Simulation summary

Task: estimate the PBEsol result for PbMg$_{5}$S$_{2}$Se$_{4}$ (Cm).
Answer: average electron effective mass 0.68 m_0

Task: estimate the MACE-MPA-0 (machine-learned potential) result for barium bismuth tantalum oxide (Ba$_{2}$BiTaO$_{6}$) (R$\bar{3}$).
Answer: V/N 16 Å³/atom

Q: What does PBEsol give for monoclinic lithium metaborate (-2.25% uniaxial strain along [001], other dimensions held)?
A: The lowest zone-centre optic mode frequency (negative when imaginary) is 89.71 cm^-1, the mean high-frequency relative permittivity is 2.685 and the static refractive index n(0) averaged over directions is 1.639.

Q: What does PBE give for HfO$_{2}$ (hafnium oxide) (Pbca)?
A: The V/N is 13 Å³/atom.
Experimentally, it has a volume of 11.04 Å³/atom (diffraction).